Simulation summary

crystal; symmetry; case; expt.; method; remark; result
Hf3TiBi2P2; P3m1; -; -; r²SCAN; -; ΔEf -0.90 eV per atom
orthorhombic K2AuBr2Cl2; Cmmm; -1% biaxial strain in the (001) plane; -; HSE06; without LO-TO splitting; top zone-centre optical mode 268 1/cm
LiO; Pnma; -; -; PBEsol; -; total-energy difference E − E_C2/m -7.19 meV atom⁻¹
C15 NbCr2; Fd-3m; -; volume = 14.13 Å³/atom (diffraction); LAK; -; volume 14.3 Å³/atom
hexagonal Ti2NbSi3; P-6m2; -; -; PBEsol; -; bulk modulus K 156 GPa
tetragonal Mg2SnSiP4; I-4; -; -; HSE06; -; computed E_gap 2.34 eV
hexagonal CsKLa2O4; P-6m2; -; -; HSE06+BSE; -; 589 nm refractive index with excitonic contributions included 2.059
orthorhombic La2CoAg3Si4; C222; -; -; r²SCAN; not the ground state; "electronic DOS in a window of about ±0.4 eV centered on the Fermi energy 0.335 states/eV per atom; spin polarization near the Fermi level -17.30 %; maximum zone-centre vibrational frequency of the computational cell 395.3 1/cm; maximum site-projected spin moment 1.670 μB; ΔE_mix vs. I4/mmm LaAg2Si2 and I4/mmm LaCo2Si2 39.35 meV atom⁻¹"